Simulation summary

At the SOGGA level, the point defect v_Hf⁰ (next to 12 Al, 1 Hf and 3 W) in Hf3WAl8 (Cm, no. 8) (36-atom cell) shows an electronic DOS in a window of about ±0.4 eV centered on the Fermi energy of 0.392 states/eV per atom.

According to HSE06, the point defect Sn_Li in ilmenite-type LiNbO3 (1 in 8) has a unit-cell edge length a of 5.267 Å, a cell length c of 14.70 Å, an average distance from the dopant site to its 6 nearest neighbors of 2.377 Å and a relative change in volume per atom of 5.587 %.

At the HSE06 level, the point defect In_As⁰ (site 3 of 3) in In6P2As3Sb (C2, no. 5) (36-atom cell, from the pure elements) (remark: doubtful: it includes the strain energy of another functional's geometry) shows an energy of formation of 2.45 eV.

According to PBEsol, a (010) slab of Hf2Se3 (P21/m, no. 11) (11.0 Å film) has a calculated energy band gap of 0.00 eV.

At the PBEsol level, Y2Ni2Se (R-3m, no. 166) shows an electronic DOS in a window of about ±0.2 eV centered on the Fermi energy of 0.841 states/eV per atom, a spin polarization P close to the Fermi level of -11.95 %, an isotropic shear modulus μ (Hill approximation) of 36.55 GPa, a VRH-averaged elastic modulus E of 97.11 GPa, a C11 of 151.9 GPa and a C12 of 80.31 GPa.

According to r²SCAN, the point defect Al_Sb⁰ (site 1 of 2) in Al2PSb (R3m, no. 160) (72-atom cell, from the pure elements) (remark: doubtful) has an energy of formation of 2.19 eV.

At the LDA level, the point defect Co_Hf in HfO2 (P42/nmc, no. 137) (25% Co) (remark: doubtful: the moment doesn't fit the electron count, so bands are partly filled on this k-mesh) shows a net μ_spin per cell of 4.764 Bohr magnetons and a maximum local spin moment of 2.971 Bohr magnetons.

According to r2SCANh, BeZn3Te4 (P3m1, no. 156) has a calculated width of the largest electronic gap close to EF of 2.650 eV and a calculated energy gap between occupied and unoccupied states of 2.650 eV.

According to BEEF-vdW, a (10-10) slab of V2ZnN (P63/mmc, no. 194) (9.9 Å film) (remark: doubtful: it includes the strain energy of another functional's geometry) has a surface energy σ of 2.40 J/m².

At the r2SCAN+rVV10 level, GeI2 (R-3m, no. 166) shows a V/N of 35.5 A^3/atom. In experiments on GeI2 (P-6m2), the volume is 32.94 Å³/atom (diffraction).

At the optB88-vdW level, a (100) slab of Ca2Pt2In (C2/c, no. 15) (4.8 Å film) shows an electronic DOS in a window of about ±0.2 eV centered on the Fermi energy of 0.540 states/eV per atom.

According to r²SCAN, the point defect v_S⁰ (next to 1 Al, 1 Mg and 2 Ti) in Mg2Ti3AlS8 (R-3m, no. 166) (28-atom cell) has an average outward breathing displacement of the defect's nearest neighbours of 0.121 Å and a largest host-atom relaxation distance of 0.358 Å.

According to HSE06, a (010) slab of Sc3Hf2ZrN6 (C2/m, no. 12) (9.5 Å film) has a calculated energy band gap of 0.00 eV.

According to HSE06, Ni3Zn4 (P63/m, no. 176) has an electronic DOS in a window of about ±0.4 eV centered on the Fermi energy of 0.342 states/eV per atom.

According to HSE06, Pb4Cd3SeTe6 (P-1) has a calculated width of the largest electronic gap close to EF of 0.606 eV and a calculated energy gap between occupied and unoccupied states of 0.606 eV.

According to r²SCAN, the point defect Zn_Au⁰ (5-fold site) in Ca3Au4Zn7 (P-1, no. 2) (28-atom cell) has an average outward breathing displacement of the defect's nearest neighbours of -0.043 Å and a largest host-atom relaxation distance of 0.072 Å.

At the PBEsol level, InGaAl2B2Sb6 (C2, no. 5) shows a calculated energy band gap of 0.00 eV.

According to HSE06, a substitutional vanadium impurity at the Y site in AlB2-type YB2 (1 in 8) has a substitutional energy of 0.51 eV.

At the r²SCAN level, a (100) slab of Cu2ZnAl2 (Pmmn, no. 59) (8.1 Å film) shows an average distance from each atom to its closest neighbor of 2.458 Å, a film thickness measured between the outermost atomic centers of 6.291 Å and a minimum atomic pair distance r_min of 2.438 Å.

According to r²SCAN, La4Cu4AsP3 (Imm2, no. 44) has an enthalpy of formation of -1.12 eV atom⁻¹.

According to r2SCAN+SOC, Pt8CuAg (P4/m, no. 83) has an enthalpy of formation of -0.02 eV atom⁻¹.

At the LDA level, BaZn2Si2 (I4/mmm, no. 139) (remark: doubtful: it includes the strain energy of another functional's geometry) shows an enthalpy of formation of -0.36 eV atom⁻¹.

According to MACE-MPA-0 (machine-learned potential), beta-KBH4 has an enthalpy of formation of -0.48 eV atom⁻¹. In the lab, KBH4 (Fm-3m) shows a formation enthalpy of -229 kJ/mol, or -0.396 eV/atom.

According to HISS, a (11-20) slab of CaY3 (P-6m2, no. 187) (7.2 Å film) has a calculated energy band gap of 0.00 eV.